Zr5GaSn3 (P63/mcm): theory against experiment

Volume: expt.: 21.21 Å³/atom (diffraction) | calculated: GGA-PBEsol 20.72 Å³/atom; PET-MAD-S 1.6 (machine-learned potential) 21.46 Å³/atom; r2SCAN meta-GGA 21.44 Å³/atom; DFT-LDA 20.3 Å³/atom
Lattice constant a: expt.: 8.66 Å (diffraction) | calculated: r2SCAN meta-GGA 8.695 Å
Lattice constant c: expt.: 5.879 Å (powder, X-ray diffraction) | calculated: r2SCAN meta-GGA 5.889 Å